Calculated properties

PBEsol gives AuPY (space group P-6m2) (remark: without LO-TO splitting) a highest phonon wavenumber at q = 0 (without LO–TO splitting) of 310 cm-1.
HISS gives HgMgS2 (space group Pmn2_1) (on the lattice of MgHgSe2) a lowest zone-center optical phonon frequency (negative if imaginary) of 29.66 cm-1.
HSE06 predicts that beta-AlCuO2 has a lowest zone-center optical phonon frequency (negative if imaginary) of 42.89 cm-1.
PBEsol predicts that GeSi (space group Imm2) (-2.4% biaxial strain in the (001) plane) has an average volume per atom of 21.8 Å^3/atom.
MACE-MPA-0 (machine-learned potential) gives CNiPtY2 (space group P4/mmm) a bulk modulus of 116 GPa.
rVV10 gives alpha-SeSn (-1.6% uniaxial strain along [100]) a total energy per atom referenced to zero strain of 1.076 meV per atom and a stress along the uniaxial loading direction (positive for tension) of -0.750 GPa.
r2SCAN gives KNb2O6Rb (space group I4mm) (remark: doubtful) a hole effective mass m_h* harmonically averaged over directions of 1.506 m0.
LDA predicts that NTaV3 (space group Pm-3m) has a mean density of states in a window of roughly ±0.2 eV centred on E_F of 1.048 states/eV per atom.
r2SCAN gives F6HfV (space group Fm-3m) (on the lattice of HfNbF6) a lowest zone-center optical phonon frequency (negative if imaginary) of 81.00 cm-1.
evGW0@r2SCAN predicts that Al2AsP (space group P2_1/m) (on the lattice of Ga2PAs) has a calculated energy band gap of 0.87 eV.
r2SCAN predicts that MgCu2GeO4 (space group I-4) has a formation energy of -1.48 eV per atom.
PBEsol gives AgAl7 (space group P4/mmm) (remark: without LO-TO splitting) a highest phonon wavenumber at q = 0 (without LO–TO splitting) of 311 cm-1.
PET-OMAD-S (machine-learned potential) predicts that CuGaMg2Te4 (space group I-42m) has an elastic constant C44 of 19.69 GPa, a VRH Poisson's ratio of 0.336, a longitudinal wave velocity of the polycrystalline aggregate of 3.639 km s⁻¹, an isotropic aggregate V_S of 1.808 km s⁻¹ and a θ_D from elastic constants of 194.4 K.
r2SCAN gives Sr2ScSbO6 (space group I4/m) (-0.8% biaxial strain in the (110) plane) a lowest zone-center optical phonon frequency (negative if imaginary) of -63.82 cm-1, a direction-averaged optical dielectric constant of 3.886 and a long-wavelength index of refraction (isotropic average) of 1.971.
SevenNet-l3i5+D3(BJ) (machine-learned potential) predicts that Ba2FLuO3 (space group P4/nmm) has a formation energy of -3.36 eV per atom.
HISS gives LaMo2N6Y (space group Amm2) (-2.25% biaxial strain in the (010) plane) a calculated energy band gap of 1.75 eV.
LDA gives MgMoZn2 (space group P4/mmm) a mean density of states in a window of roughly ±0.2 eV centred on E_F of 0.486 states/eV per atom and a ⟨v_F⟩ of 5.659 10⁵ m/s.
r2SCAN predicts that Ca3N2 (space group P-3m1) (-1.2% biaxial strain in the (10-10) plane) has a lowest zone-center optical phonon frequency (negative if imaginary) of 122.1 cm-1.
PBEsol gives GaHf2Ni2Sb (space group I-42d) a formation energy of -0.69 eV per atom.
PET-MAD-S 1.6 (machine-learned potential) predicts that AlB2-type B2Hf (space group P6/mmm) has an average volume per atom of 9.8 Å^3/atom. Measurements on it find a volume of 9.90 Å³/atom (diffraction).
LDA gives Al4As3In2P3 (space group P3m1) a calculated E_g^dir of 1.456 eV.
r2SCAN gives LiO3V (space group Cm) (remark: without LO-TO splitting) a highest phonon wavenumber at q = 0 (without LO–TO splitting) of 1019 cm-1.
PET-MAD-S 1.6 (machine-learned potential) gives K2LiSb (space group R3m) a formation energy of -0.57 eV per atom.
r2SCAN gives GaO2SY (space group P4mm) a calculated energy band gap of 2.54 eV.